Simulation summary

SnPb4Se5 (I4/mmm)
functional: GFN1-xTB (tight binding)
bulk modulus B: 99 GPa

aluminum antimonide, +1.6% uniaxial strain along [110], other dimensions held
functional: PBE+D3(BJ)
remark: without LO-TO splitting
highest phonon wavenumber at q = 0 (without LO–TO splitting): 313 1/cm
experiment: unstrained AlSb (F-43m): highest zone-centre phonon = 319 cm⁻¹ (infrared reststrahlen reflectivity)

ordered Sn0.875Ge0.125 (P-43m)
functional: GFN1-xTB (tight binding)
bulk modulus B: 61 GPa

ordered Ge0.5Si0.5O2 (P6_3)
functional: PBE+D3(BJ)
remark: doubtful: it includes the strain energy of another functional's geometry
E_f: -2.16 eV atom⁻¹

FePt2Ni9 (P4/mmm)
functional: LAK
density of states within about 0.4 eV of the Fermi energy: 0.784 states/eV per atom
spin polarization near the Fermi level: -66.50 %
highest spin moment of any atom: 3.180 Bohr magnetons

ZrHf2SSe5 (P3m1), +1.6% biaxial strain in the (0001) plane
functional: DFT (LDA)
computed direct band gap: 0.713 eV

ordered Ge1.5Si1.5N4 (Pm)
functional: DFT-PBEsol
computed direct band gap: 3.107 eV

InMnNb2O8 (C2/c)
functional: DFT-r2SCAN
magnetization M: 0.33 μB per atom

ordered Zr0.5Ti0.5Se2 (P-3m1)
functional: DFT (LDA)
density of states within about 0.2 eV of the Fermi energy: 0.244 states/eV per atom
G_Hill: 30.84 GPa
E_VRH: 75.52 GPa
elastic modulus C11: 119.1 GPa
elastic modulus C12: 25.84 GPa
elastic modulus C13: 17.56 GPa

NiAs-type titanium(II) sulfide, +3% uniaxial strain along [11-20]
functional: SevenNet-0 (machine-learned potential)
volume per atom: 15.1 Å3/atom
experiment: unstrained TiS (P63/mmc): volume = 15.18 Å³/atom (diffraction)

SnGe2Se3 (Cm)
functional: PET-OMAD-S (machine-learned potential)
E_f: -0.30 eV atom⁻¹

ZnN4H8Br2 (C2/m), +1% biaxial strain in the (001) plane
functional: HSE06@PBE
computed band gap: 5.63 eV

Pd2IrTiSi4 (Pm), +2% biaxial strain in the (001) plane
functional: DFT-PBE
density of states within about 0.2 eV of the Fermi energy: 0.303 states/eV per atom

ZnMg5S6 (P4/mmm)
functional: MACE-MPA-0 (machine-learned potential)
bulk modulus B: 72 GPa

GaHgO2 (P4mm)
functional: r²SCAN+D4
density of states within about 0.2 eV of the Fermi energy: 0.350 states/eV per atom
average Fermi velocity: 4.356 10⁵ m/s

CoPt2Ge2 (Amm2), at 2.5 GPa
functional: SevenNet-0 (machine-learned potential)
volume per atom: 15.1 Å3/atom

NaCl-type strontia
functional: DFT-r2SCAN
G_Hill: 59.94 GPa
E_VRH: 148.2 GPa
elastic modulus C11: 185.0 GPa
elastic modulus C12: 47.93 GPa
elastic modulus C44: 54.81 GPa
experiment: shear modulus = 59 GPa (cubic, polycrystal, 293 K), Young's modulus = 143 GPa (cubic, 293 K, polycrystal average from single-crystal data), C11 = 170 GPa (rocksalt), C12 = 43.5 GPa (cubic, single crystal, 300 K), C44 = 59 GPa (cubic, single crystal, 300 K)

β-manganese dioxide (P4_2/mnm), -1.5% biaxial strain in the (100) plane, other dimensions held
functional: DFT-PBEsol
average nearest-neighbour interatomic distance: 1.858 angstrom
distance from manganese to the closest atom in its first coordination shell: 1.858 angstrom
longest Mn–X distance (X = first-shell neighbor): 1.863 angstrom

CsNiCl3 (P63/mmc), -1.2% uniaxial strain along [0001]
functional: DFT-r2SCAN
volume per atom: 26.5 Å3/atom
experiment: unstrained CsNiCl3 (P63/mmc): volume = 25.93 Å³/atom (100 K, diffraction)

SnSi11 (Cm), -1.5% uniaxial strain along [001]
functional: DFT (LDA)
remark: doubtful
effective mass of electrons: 0.26 m_0

Nb2TaP3 (I4/mmm)
functional: DFT-PBE
density of states within about 0.2 eV of the Fermi energy: 0.768 states/eV per atom

ordered Ge0.5Si2.5N4 (Pm), -0.75% biaxial strain in the (001) plane
functional: DFT-PBE
volume per atom: 10.9 Å3/atom

NiPtFe6 (P4/mmm), -1.5% uniaxial strain along [110]
functional: EAM (force field)
remark: doubtful: it relaxed to a cell whose proportions differ from the given one's by over 8%
volume per atom: 11.5 Å3/atom

NaCu3O2 (R-3m), at 2.5 GPa
functional: DFT-PBEsol
minimum optical phonon frequency ω_min at the Γ point (imaginary modes negative): 68.35 1/cm
average electronic part of the relative permittivity: 6.125

NiPt2CoSi4 (Pm)
functional: DFT (LDA)
volume per atom: 13.0 Å3/atom

YLuTa2O8 (P2), +2.4% biaxial strain in the (010) plane, other dimensions held
functional: DFT-r2SCAN
effective mass of electrons: 2.05 m_0

MoWTaP3 (R3)
functional: SevenNet-0 (machine-learned potential)
elastic modulus C44: 97.73 GPa
isotropic Poisson ratio (VRH): 0.364
aggregate compressional wave velocity V_P: 5.432 km/s
transverse acoustic velocity v_T in polycrystalline form: 2.514 km/s
Debye temperature from elastic constants: 342.2 K

Ti2ZrHfO8 (Imm2), +0.8% biaxial strain in the (001) plane
functional: DFT-PBE
computed band gap: 2.37 eV

Ca4ZnO5 (I4/mmm), +3% uniaxial strain along [001], other dimensions held
functional: rigid-ion Morse (force field)
energy relative to the unstrained structure: 8.507 meV atom⁻¹
uniaxial normal stress (compression negative): 6.560 GPa

MnCrO4 (Cmmm), at 10 GPa
functional: DFT-PBEsol
volume per atom: 8.8 Å3/atom
experiment: MnCrO4 (Cmcm) at ambient pressure: volume = 12.84 Å³/atom (298 K, diffraction)

SnVS4 (C2/m), +1.6% uniaxial strain along [001]
functional: PBE+D3(BJ)
volume per atom: 19.6 Å3/atom

CsMn2P2 (I4/mmm)
functional: PET-OMat-S (machine-learned potential)
minimum optical phonon frequency ω_min at the Γ point (imaginary modes negative): 65.18 1/cm